MACE-MPA-0 (machine-learned potential) gives trigonal ScInO3 [P3m1, trigonal] ((11-20) plane strained biaxially by -2.4%) a volume per atom of 11.9 Å³ per atom.
MACE-MPA-0 (machine-learned potential) gives orthorhombic Ni5Co4Fe2Mn [Pmmm, orthorhombic] (pressure: 4 GPa) a volume per atom of 11.0 Å³ per atom.
PET-OMAD-S (machine-learned potential) gives Al3As2Sb [Cm] a volume per atom of 24.9 Å³ per atom.
DFT-LDA predicts that Zr5C2P3 [R-3m] has a volume per atom of 15.4 Å³ per atom.
DFT-LDA predicts that hcp Pt [P63/mmc] has a volume per atom of 14.9 Å³ per atom. Measurements on Pt (Fm-3m) find a volume of 15.08 Å³/atom (diffraction).
DFT (PBEsol) gives tetragonal FeY2O4 [I4/mmm, tetragonal] (pressure: 4 GPa) a volume per atom of 11.8 Å³ per atom.
vdW-DF-cx gives hexagonal zirconium(III) nitride (ZrN) [P63/mmc, hexagonal] a volume per atom of 12.4 Å³ per atom. In the lab, ZrN (Fm-3m) shows a volume of 11.99 Å³/atom (diffraction).
r2SCAN meta-GGA predicts that Na3BN2 [P21/c] has a volume per atom of 13.5 Å³ per atom. As measured, Na3BN2 (P21/c) has a volume of 13.87 Å³/atom (diffraction).